Q: What does HSE06@PBE give for a (11-20) slab of In$_{2}$GaP$_{3}$ (P3m1) (4.1 Å slab)?
A: The calculated smallest direct gap is 2.709 eV.

Q: What does r2SCAN give for a (110)-oriented film of CdSe (thickness ≈ 9 Å, Te substituted for the outermost Se)?
A: The calculated smallest direct gap is 1.641 eV.

Task: estimate the HSE06@PBE result for a (110) slab of chalcopyrite AgAlSe$_{2}$ (6.3 Å slab).
Answer: calculated smallest direct gap 2.230 eV
As measured, bulk AgAlSe2 (I-42d) has a band gap of 2.55 eV.

Task: estimate the HSE06@PBE result for a (010) slab of ordered Ge$_{0.5}$Si$_{0.5}$O$_{2}$ (Cmmm) (9.2 Å slab).
Answer: calculated smallest direct gap 4.061 eV

Task: estimate the HSE06@PBE result for a two-dimensional (2D) nanosheet of BN (P-6m2) (3L).
Answer: calculated smallest direct gap 5.959 eV
As measured, BN (hexagonal layered, P63/mmc) has a smallest direct gap of 6.36 eV (film, 300 K, photocurrent excitation spectroscopy).

Task: estimate the HSE06 result for a (100) slab of In$_{3}$PAs$_{2}$ (Imm2) (8.5 Å slab).
Answer: calculated smallest direct gap 1.706 eV
In experiments on bulk In3PAs2 (alloy, F-43m), the band gap is 0.7 eV (0 K, transmission edge and photoluminescence).

Task: estimate the HSE06@PBE result for ordered In$_{0.2}$Ga$_{0.8}$P$_{0.6}$As$_{0.4}$ (Cm).
Answer: calculated smallest direct gap 1.629 eV

Task: estimate the PBE result for a (001) slab of B1 BaSe (6.7 Å slab).
Answer: calculated smallest direct gap 2.146 eV
Experimentally, bulk BaSe (NaCl structure, Fm-3m) has a smallest direct gap of 3.66 eV (2 K, at X).

Q: What does HSE06@PBE give for a (110) slab of GaP (5.8 Å slab)?
A: The calculated smallest direct gap is 1.541 eV.
Experiment gives bulk GaP (F-43m) a smallest direct gap of 2.9 eV.

Task: estimate the HSE06@PBE result for a sheet of CdGeBr6 (R3) (3 layers).
Answer: calculated smallest direct gap 2.479 eV

Task: estimate the GLLB-SC result for a two-dimensional (2D) nanosheet of ordered W$_{0.5}$Mo$_{0.5}$S$_{0.5}$Te$_{1.5}$ (Pmc2$_{1}$) (1L).
Answer: calculated smallest direct gap 1.605 eV

Task: estimate the HSE03 result for a (001) slab of Si-III (13.3 Å slab, dangling bonds saturated with H).
Answer: calculated smallest direct gap 0.478 eV
In the lab, bulk Si (BC8, Ia-3) shows a band gap of 0.03 eV (direct).

Task: estimate the LDA result for a (100) slab of ordered In$_{0.5}$Al$_{0.5}$P (P-4m2) (10.0 Å slab).
Answer: calculated smallest direct gap 1.312 eV
As measured, In0.5Al0.5P (zincblende random alloy, F-43m) has a smallest direct gap of 2.6 eV (film, low-temperature optical absorption).

Task: estimate the HSE06@PBE result for Sb$_{6}$SSe$_{2}$Te$_{6}$ (Cm).
Answer: calculated smallest direct gap 0.467 eV

Q: What does HSE06 give for Al3BAs4 (R3m)?
A: The calculated smallest direct gap is 1.150 eV.

Q: What does HSE06 give for wurtzite InN (P63mc)?
A: The calculated smallest direct gap is 0.605 eV.
Measurements on it find a band gap of 0.7 eV (photoluminescence).

Task: estimate the HSE06@PBE result for the (110) surface of zinc-blende CdTe (F-43m) (7.0 Å film).
Answer: calculated smallest direct gap 2.108 eV
Measurements on bulk CdTe (F-43m) find a band gap of 1.56 eV (bulk).

Task: estimate the HSE03 result for a (11-20) slab of SnPbSSe (P3m1) (8.1 Å slab) (remark: doubtful: the cells may differ in a second way, such as a distortion that only some of them made, so their differences needn't come from the stated change).
Answer: calculated smallest direct gap 1.440 eV

Q: What does PBE give for a (11-20) slab of ordered Ga$_{0.4}$Al$_{0.6}$P$_{0.8}$As$_{0.2}$ (R3m) (5.9 Å slab)?
A: The calculated smallest direct gap is 0.461 eV.

Task: estimate the LDA result for ordered Mg$_{0.5}$Zn$_{0.5}$I$_{2}$ (P2/m).
Answer: calculated smallest direct gap 2.231 eV

Task: estimate the PBEsol result for SrCaOsH$_{6}$ (F-43m).
Answer: calculated smallest direct gap 2.507 eV

Task: estimate the LDA result for a (10-10) slab of 2H-AlP (13.4 Å slab).
Answer: calculated smallest direct gap 1.878 eV
In experiments on bulk AlP (cubic, F-43m), the smallest direct gap is 3.6 eV (4.2 K, at Γ point).

Task: estimate the r2SCAN result for Bi2Sb2S3Te3 (Cm).
Answer: calculated smallest direct gap 0.207 eV

Task: estimate the r2SCAN result for a (100) slab of RbKS$_{3}$ (Cmc2$_{1}$) (14.7 Å slab).
Answer: calculated smallest direct gap 1.678 eV

Q: What does HSE06 give for a (100) film of InGaAs2 (about 12 Å thick ({11-20} on the underlying hexagonal axes))?
A: The calculated smallest direct gap is 1.639 eV.

Task: estimate the PBEsol result for a (010) slab of ordered In$_{0.5}$Ga$_{0.5}$N (Cm) (6.7 Å slab).
Answer: calculated smallest direct gap 0.947 eV
When In0.5Ga0.5N (alloy, wurtzite, P63mc) is measured, the band gap is 1.75 eV (film, 295 K, optical absorption).

Q: What does HSE06@PBE give for a (11-20) slab of ordered Cd$_{0.5}$Hg$_{0.5}$S (R3m) (4.1 Å slab)?
A: The calculated smallest direct gap is 2.490 eV.

Task: estimate the HSE06 result for a (10-10) slab of Sc$_{2}$InN$_{3}$ (P-3m1) (11.1 Å slab).
Answer: calculated smallest direct gap 0.919 eV

Q: What does HSE06@PBE give for ordered Cd$_{0.5}$Zn$_{0.5}$Cl$_{2}$ (C2/m)?
A: The calculated smallest direct gap is 5.209 eV.

Q: What does PBE0@PBE give for a two-dimensional (2D) nanosheet of ordered ZrSe$_{1.5}$S$_{0.5}$ (Cm) (1L)?
A: The calculated smallest direct gap is 2.051 eV.

Task: estimate the RPBE+D3(BJ) result for Sb$_{2}$S$_{3}$ (C2/m).
Answer: calculated smallest direct gap 0.863 eV
In the lab, Sb2S3 (Pnma) shows a smallest direct gap of 1.72 eV (single crystal, direct, optical absorption).

Q: What does HSE06@PBE give for a (100) slab of Ga$_{2}$AlSb$_{3}$ (Imm2) (8.7 Å slab)?
A: The calculated smallest direct gap is 1.343 eV.